In the lab, K3InF6 (Fd-3) shows a volume of 17.36 Å³/atom (diffraction). According to r²SCAN, K3InF6 [P2_1/c, no. 14] has a volume of 17.6 Å³ per atom.
At the r²SCAN level, Y3BS2 [Fddd] shows a volume of 20.9 Å³ per atom.